Calculated properties

- AgFeRhF6 in P42nm, No. 102: PBE+U unit-cell edge length a 5.033 angstrom, c lattice constant 10.04 angstrom
- ordered Hf0.25Zr0.75O2 in Amm2, No. 38, [010] axis strained uniaxially by +2.25%: GGA-PBE unit-cell edge length a 3.569 angstrom, cell parameter along the b axis 7.394 angstrom, c lattice constant 10.53 angstrom, ρ_calc 6.932 g/cm3, mean nearest-neighbour distance 2.075 angstrom, distance from hafnium to the closest atom in its first coordination shell 2.060 angstrom
- Ba2SrTi3O9 in Amm2: GGA-PBEsol unit-cell edge length a 3.943 angstrom, cell parameter along the b axis 5.617 angstrom, c lattice constant 16.87 angstrom, ρ_calc 5.776 g/cm3, mean nearest-neighbour distance 2.075 angstrom
- Ag3Cu3Sn2 in Pm, No. 6, [001] axis strained uniaxially by +2%: GGA-PBE unit-cell edge length a 5.036 angstrom, cell parameter along the b axis 4.594 angstrom, c lattice constant 5.943 angstrom, ρ_calc 9.082 g/cm3, mean nearest-neighbour distance 2.795 angstrom, distance from silver to the closest atom in its first coordination shell 2.743 angstrom
- α-quartz GeO2 in P3221, No. 154, under biaxial strain of +3% in the (0001) plane: GGA-PBEsol unit-cell edge length a 5.137 angstrom, c lattice constant 5.612 angstrom, ρ_calc 4.064 g/cm3, mean nearest-neighbour distance 1.753 angstrom, distance from oxygen to the closest atom in its first coordination shell 1.753 angstrom, longest O bond length in the first coordination shell 1.758 angstrom; vs experiment: unstrained GeO2 (alpha-quartz type, P3221): a = 4.987, c = 5.652 Å (300 K, diffraction); unstrained GeO2 (hexagonal, P3121): density 4.25 g/cm³ (298 K)
- TiCo2Ni in R-3m, No. 166: GGA-PBE unit-cell edge length a 5.102 angstrom, c lattice constant 18.65 angstrom
- ordered Ba1.5Sr0.5Bi in Immm, No. 71, under biaxial strain of -0.75% in the (010) plane: GGA-PBE unit-cell edge length a 5.276 angstrom, cell parameter along the b axis 5.386 angstrom, c lattice constant 18.86 angstrom, ρ_calc 5.684 g/cm3, mean nearest-neighbour distance 3.601 angstrom, distance from barium to the closest atom in its first coordination shell 3.574 angstrom
- RuFe6 in C2/m, No. 12, [010] axis strained uniaxially by +1.5%: GGA-PBEsol unit-cell edge length a 16.17 angstrom, cell parameter along the b axis 4.056 angstrom, c lattice constant 2.467 angstrom, ρ_calc 8.991 g/cm3, mean nearest-neighbour distance 2.416 angstrom, distance from ruthenium to the closest atom in its first coordination shell 2.467 angstrom
- TaWMo2S8 in Pmm2, No. 25, [100] axis strained uniaxially by +1.2%: PBE+D3(BJ) unit-cell edge length a 3.229 angstrom, cell parameter along the b axis 11.96 angstrom, c lattice constant 5.518 angstrom, ρ_calc 6.337 g/cm3, mean nearest-neighbour distance 2.411 angstrom, distance from sulfur to the closest atom in its first coordination shell 2.404 angstrom
- zinc-blende CdS in F-43m, -1.5% biaxial strain in the (111) plane: GGA-PBE unit-cell edge length a 5.902 angstrom, ρ_calc 4.670 g/cm3, mean nearest-neighbour distance 2.554 angstrom, distance from sulfur to the closest atom in its first coordination shell 2.554 angstrom, longest S bond length in the first coordination shell 2.562 angstrom, strain perpendicular to the (111) plane 1.252 %; vs experiment: unstrained CdS (cubic, F-43m): density 4.82 g/cm³; unstrained CdS (zincblende, F-43m): a = 5.82 Å (300 K)
- PtPdNi2Si4 in Pm, -2% biaxial strain in the (010) plane: LDA unit-cell edge length a 5.179 angstrom, cell parameter along the b axis 3.513 angstrom, c lattice constant 5.664 angstrom, ρ_calc 8.562 g/cm3, mean nearest-neighbour distance 2.299 angstrom, distance from palladium to the closest atom in its first coordination shell 2.401 angstrom
- MnZn2VF10 in P21/c, No. 14: PBE+U unit-cell edge length a 7.868 angstrom, cell parameter along the b axis 6.148 angstrom, c lattice constant 8.621 angstrom, interaxial angle β in the conventional cell 116.2 degrees